{"compound": "indium(101)/potassium antimonide (10-10) interface, fit 2", "method": "r²SCAN+rVV10 with HSE06 band edges", "remark": "this method failed a lab check: a barrier's change between two metals on one substrate", "n-SBH [eV]": -0.231, "p-SBH [eV]": 1.10}
{"compound": "RbMg13", "space_group": "Fm-3c", "method": "DFT-r2SCAN", "volume [Å³/atom]": 26.8}
{"compound": "P4/nmm LaOCl(001) on Fm-3m PbS(100), fit 2", "method": "r²SCAN+rVV10 with HSE06 band edges", "E_v(LaOCl) - E_v(PbS) [eV]": -3.60, "E_c(LaOCl) - E_c(PbS) [eV]": 1.56}
{"compound": "tetragonal hafnium oxide (001)/SrN2O6(100) junction", "method": "r²SCAN+rVV10 with HSE06 band edges", "E_v(HfO2) - E_v(SrN2O6) [eV]": 0.240, "E_c(HfO2) - E_c(SrN2O6) [eV]": 0.763}
{"compound": "film of erbium arsenide (100) on calcium sulfide (100)", "method": "r²SCAN+rVV10", "remark": "this method failed a lab check: work of separation", "W_sep [J/m²]": 1.47}
{"compound": "Ti3NbC3H", "space_group": "R3m", "method": "DFT-r2SCAN", "total magnetic moment per atom [μ_B/atom]": 0.00}
{"compound": "Fm-3m YN(100) on Ia-3 In2O3(100)", "method": "r²SCAN+rVV10 with HSE06 band edges", "E_v(YN) - E_v(In2O3) [eV]": 2.73, "E_c(YN) - E_c(In2O3) [eV]": 1.19}
{"compound": "film of barium fluoride (110) on lanthanum gallate (001)", "method": "r²SCAN+rVV10", "W_sep [J/m²]": 0.825, "shortest film–substrate distance [Å]": 1.99, "interface dipole potential [eV]": -2.24}
{"compound": "Fm-3m LiBr(110) on Cmc21 Ag2GeS3(110), fit 2", "method": "r²SCAN+rVV10 with HSE06 band edges", "E_v(LiBr) - E_v(Ag2GeS3) [eV]": -1.88, "E_c(LiBr) - E_c(Ag2GeS3) [eV]": 2.64}
{"compound": "P-3m1 MgCl2(0001) on R-3 CaSnO3(0001)", "method": "r²SCAN+rVV10", "W_sep [J/m²]": 0.254, "shortest film–substrate distance [Å]": 2.93, "interface dipole potential [eV]": 0.139}
{"compound": "ZrSeS/Mo0.5W0.5Se2 heterobilayer", "method": "r²SCAN+rVV10 with HSE06 band edges", "remark": "this method failed a lab check: barrier for holes", "E_v(Mo0.5W0.5Se2) - E_v(ZrSeS) [eV]": 0.754}
{"compound": "cobalt monosilicide–beryllium telluride (001) interface", "method": "r²SCAN with HSE06 band edges", "remark": "this method failed a lab check: a barrier's change between two contacts on one III–V crystal; this method failed a lab check: a barrier's change between two nitrides or other such compounds on Si or Ge", "n-SBH [eV]": 2.09, "p-SBH [eV]": 0.322}
{"compound": "β-Si3N4", "space_group": "P63/m", "measured": "formation enthalpy = -828 kJ/mol (powder, 298.15 K, fluorine combustion calorimetry)", "method": "r²SCAN+rVV10", "E_form [eV atom⁻¹]": -1.34}
{"compound": "magnesium bromide (0001)/nickel phosphorus trisulfide (001) junction", "method": "r²SCAN+rVV10 with HSE06 band edges", "E_v(MgBr2) - E_v(NiPS3) [eV]": -1.11, "E_c(MgBr2) - E_c(NiPS3) [eV]": 1.36}
{"compound": "Fm-3m BaF2(111) on R-3m RbPrSe2(0001)", "method": "r²SCAN+rVV10", "W_sep [J/m²]": 0.269, "shortest film–substrate distance [Å]": 2.97, "interface dipole potential [eV]": 1.10}
{"compound": "a-Al2O3/palladium interface", "method": "DFT-r2SCAN", "remark": "a learned potential made the glass; this method failed a lab check: effective work function on HfO₂", "gate electrode EWF [eV]": 5.03}
{"compound": "film of lithium iodide (100) on Ba3P4(110)", "method": "r²SCAN+rVV10", "W_sep [J/m²]": 0.532, "shortest film–substrate distance [Å]": 2.49, "interface dipole potential [eV]": 0.513}
{"compound": "Cmcm Pd3S(110) on I4mm BaSrTi2O6(100) [perovskite (110)]", "method": "r²SCAN+rVV10", "shortest film–substrate distance [Å]": 2.08, "interface dipole potential [eV]": 0.947}
{"compound": "film of lanthanum tristannide (100) on silver indium oxide (01-12)", "method": "r²SCAN+rVV10", "remark": "this method failed a lab check: work of separation", "W_sep [J/m²]": 1.38}
{"compound": "film of lead selenide (100) on lanthanum phosphide (100)", "method": "r²SCAN+rVV10", "W_sep [J/m²]": 1.24, "shortest film–substrate distance [Å]": 2.94, "interface dipole potential [eV]": 0.956}
{"compound": "LiTa4N3", "space_group": "R-3m", "method": "DFT-r2SCAN", "total magnetic moment per atom [μ_B/atom]": 0.00}
{"compound": "film of ScPd3(100) on calcium zirconate (010)", "method": "r²SCAN+rVV10", "remark": "this method failed a lab check: work of separation", "W_sep [J/m²]": 2.24}
{"compound": "P4/nmm BiOCl(001) on Fm-3m CaS(100)", "method": "r²SCAN+rVV10", "W_sep [J/m²]": 0.634, "shortest film–substrate distance [Å]": 2.78, "interface dipole potential [eV]": 0.794}
{"compound": "MgAl2Se4 on MoTe2", "method": "HSE06 with r²SCAN's spin-orbit shift", "computed energy gap of MoTe2 [eV]": 1.37, "computed energy gap of MgAl2Se4 [eV]": 2.10}
{"compound": "film of dizirconium silicide (101) on TbMg(100)", "method": "r²SCAN+rVV10", "W_sep [J/m²]": 2.48, "shortest film–substrate distance [Å]": 2.78, "interfacial contact potential [eV]": 0.484}
{"compound": "film of magnesium oxide (100) on Sr4As2O(001)", "method": "r²SCAN+rVV10", "W_sep [J/m²]": 0.577, "shortest film–substrate distance [Å]": 2.62, "interface dipole potential [eV]": -0.392}
{"compound": "film of HfRu(110) on magnesium aluminate (110)", "method": "r²SCAN+rVV10", "shortest film–substrate distance [Å]": 2.09, "interface dipole potential [eV]": 1.08}
{"compound": "HoCoNi2B2", "space_group": "Cmmm", "method": "DFT (LDA)", "K_0 [GPa]": 234}
{"compound": "interface of Hg0.625Zn0.375Te with Hg0.5625Mg0.4375Te on CdTe(001)", "method": "HSE06 + SOC", "E_c(Hg0.5625Mg0.4375Te) - E_c(Hg0.625Zn0.375Te) [eV]": 0.331, "E_v(Hg0.625Zn0.375Te) - E_v(Hg0.5625Mg0.4375Te) [eV]": 0.350, "computed energy gap of Hg0.625Zn0.375Te [eV]": 0.287, "computed energy gap of Hg0.5625Mg0.4375Te [eV]": 0.968}
{"compound": "trinickel phosphide (110)/magnesium oxide (100) interface", "method": "r²SCAN+rVV10 with HSE06 band edges", "remark": "this method failed a lab check: a barrier's change between two metals on one substrate", "n-SBH [eV]": 3.02, "p-SBH [eV]": 3.68}
{"compound": "film of lead fluoride (110) on SnF3(110), fit 2", "method": "r²SCAN+rVV10", "W_sep [J/m²]": 0.653, "shortest film–substrate distance [Å]": 2.11, "interface dipole potential [eV]": -1.69}
{"compound": "Be5Zn7P8", "space_group": "P-4m2", "method": "DFT-r2SCAN", "mass density [g cm⁻³]": 3.87, "E_hull (compound itself excluded from the hull) [meV per atom]": 31, "cohesive energy E_c [eV atom⁻¹]": 3.09}